Computed values

[DFT-PBE] ordered Mg0.4Zn0.6O (R-3m, No. 166), external pressure of 9 GPa: directionally averaged hole effective mass (harmonic mean) = 1.196 m0
[DFT-PBE] CaCrCl5 (C2/c, No. 15), ferromagnetic (001) planes stacked antiferromagnetically: largest local spin magnetic moment μ_spin = 3.043 Bohr magnetons
[PET-OMat-S (machine-learned potential)] W5Mo (Cmmm), -1% uniaxial strain along [100]: energy difference ΔE with respect to the unstrained lattice = 1.953 meV per atom, uniaxial stress (tension positive) = -3.889 GPa
[DFT (r2SCAN)] CsNa2Ni2F7 (I4/mmm, No. 139): net magnetization = 0.0 μ_B/atom
[hybrid DFT (HSE06)] SnO2 (P3121): calculated band gap = 3.5 eV [observed: SnO2 (phase not stated): band gap 3.6 eV (bulk, approximate)]
[SevenNet-0 (machine-learned potential)] TaSiC2 (P63mc, No. 186): K_0 = 198 GPa
[PET-OMat-S (machine-learned potential)] hexagonal rhenium diboride, +1% strain applied along the [1-100] axis: cell volume per atom = 9 Å³ per atom [observed: unstrained ReB2 (P63/mmc): volume 9.08 Å³/atom (diffraction)]
[DFT-PBE] TaZrN (P4/nmm, No. 129): calculated band gap = 0.0 eV